We ran HISS+SOC on the (100) surface of SrLaAgSe3 in P21/m (22.9 Å film) (remark: doubtful: it includes the strain energy of another functional's geometry) and found that its surface energy is 0.72 J/m².
We ran HSE on a (001) slab of orthorhombic Ta2Ti3C5 in Immm, no. 71 (7.7 Å thin film) and found that its work function is 3.72 eV.
When Sn substituting for Mg (next to 2 Cu, 2 La and 8 Mg) in Mg4LaCu in P-62m (1 in 24) is calculated with GGA-PBEsol, the electronic DOS in a window of about ±0.4 eV centered on the Fermi energy is 0.586 states/eV per atom.
When a (100) slab of tetragonal LaCoNiAs2 in I-4m2, no. 119 (8.1 Å thin film) is calculated with HISS, the electronic DOS in a window of about ±0.2 eV centered on the Fermi energy is 0.243 states/eV per atom, the electron spin polarization in an energy window around E_F is 41.81 % and the maximum atom-resolved spin moment is 1.809 μB.
We ran r²SCAN on a (010) slab of monoclinic Ba2CaUO6 in P21/c, no. 14 (6.1 Å thin film) and found that its surface energy is 1.14 J/m².
When a (110) slab of tetragonal Mg3La4Ge in P4/mmm, no. 123 (13.9 Å thin film) is calculated with HSE, the work function is 3.27 eV.
We ran PET-MAD-S 1.6 (machine-learned potential) on orthorhombic Sc6Rh5Ge in Immm, no. 71 and found that its volume per atom is 16.9 A^3/atom.
When a (110) slab of orthorhombic Pt3Ag7 in Pmm2, no. 25 (4.6 Å thin film) is calculated with GGA-PBEsol, the calculated bandgap energy is 0.00 eV.
When tetragonal VMoO5 (vanadyl molybdate) in P4/n, no. 85 is calculated with PET-OMat-S (machine-learned potential), the volume per atom is 14.6 A^3/atom. Experimentally, it has a volume of 13.30 Å³/atom (diffraction).
When a neutral vacancy on the Ta sublattice (next to 4 Pd, 6 Ta and 4 W) in tetragonal Ta5W4Pd in P4/mmm, no. 123 (40 atoms/cell) is calculated with r²SCAN, the electronic DOS in a window of about ±0.4 eV centered on the Fermi energy is 0.675 states/eV per atom.
When neutral Sn on the Cu site (site 2 of 4) in trigonal ScCu8Sn3 in P3m1, no. 156 (supercell size: 36 atoms, reference: pure elements) is calculated with r²SCAN, the formation energy E_f is 1.12 eV.
When the (010) surface of IrNi5Zn6 in Cmmm (18.3 Å film) is calculated with r²SCAN, the electronic DOS in a window of about ±0.2 eV centered on the Fermi energy is 0.406 states/eV per atom.
We ran r²SCAN on a (110) slab of tetragonal RuPt5Pd4 in P4/mmm, no. 123 (7.7 Å thin film) (remark: doubtful) and found that its electronic DOS in a window of about ±0.2 eV centered on the Fermi energy is 1.518 states/eV per atom.
When tetragonal Ti3Pd4Sb4 in I-42m, no. 121 is calculated with PET-MAD-S 1.6 (machine-learned potential), the elastic stiffness constant C44 is 46.30 GPa, the highest phonon frequency at q = 0 for the cell used in the calculation is 232.1 cm-1, the Poisson's ratio (Hill) is 0.354, the polycrystalline longitudinal elastic wave velocity v_l is 4.453 km s⁻¹, the shear sound speed (polycrystalline) is 2.116 km s⁻¹ and the Debye temperature from elastic constants is 255.7 K.
We ran rVV10 on In2TeSe in Cm (remark: doubtful: it relaxed to a cell whose proportions differ from the given one's by over 8%) and found that its ΔH_f is -0.36 eV/atom.
We ran HSEsol on a (001) thin film of Ta2W (slab thickness of about 10 Å) and found that its electronic DOS in a window of about ±0.2 eV centered on the Fermi energy is 0.397 states/eV per atom.
We ran PBEsol+DMFT on a neutral Rh-on-Ni antisite in YRh4NiGa2 in P4/mmm (32-atom cell) and found that its max. long-lived d moment (PM state) is 0.629 μB and its largest unscreened (instantaneous) d-shell local moment is 1.280 μB.
When Al2SiS in I-42d is calculated with HSE, the cell length a is 5.539 Å, the unit-cell edge length c is 11.25 Å, the D_calc is 2.196 g/cm³, the avg. NN distance r_NN is 2.406 Å and the average nearest-neighbor distance around S (CN = 4) is 2.420 Å.
We ran GGA-PBEsol on a Sb dopant on a Mg site in orthorhombic MgLaNO in Pca21, no. 29 (1 out of 8) (remark: doubtful) and found that its total spin magnetic moment of the cell is 0.329 μB and its maximum atom-resolved spin moment is 0.018 μB.
We ran r²SCAN on tetragonal Nb4Pt5 in I4/mmm, no. 139 and found that its volume per atom is 16.3 A^3/atom.
We ran r²SCAN on the (100) surface of NbNi2Al5 in I4/mmm (3.9 Å film) and found that its work function is 4.47 eV.
When a (11-20) slab of rhombohedral ScMoO2 in R-3m, no. 166 (4.5 Å thin film) is calculated with vdW-DF-cx (remark: doubtful: a missing or small moment may come from starting with too little spin, or none), the work function is 2.64 eV.
We ran MACE-MPA-0 (machine-learned potential) on hexagonal Ni2Sn in P63/mmc, no. 194 and found that its arithmetic mean of the Voigt and Reuss shear moduli is 33.62 GPa, its VRH-averaged elastic modulus E is 93.88 GPa, its elastic stiffness constant C11 is 224.1 GPa, its elastic stiffness constant C12 is 180.3 GPa, its elastic stiffness constant C13 is 68.84 GPa and its elastic stiffness constant C33 is 276.2 GPa.
When a (110) slab of orthorhombic Ag2TeS in Cmc21, no. 36 (4.1 Å thin film) is calculated with vdW-DF3-opt1, the electron affinity is 3.99 eV.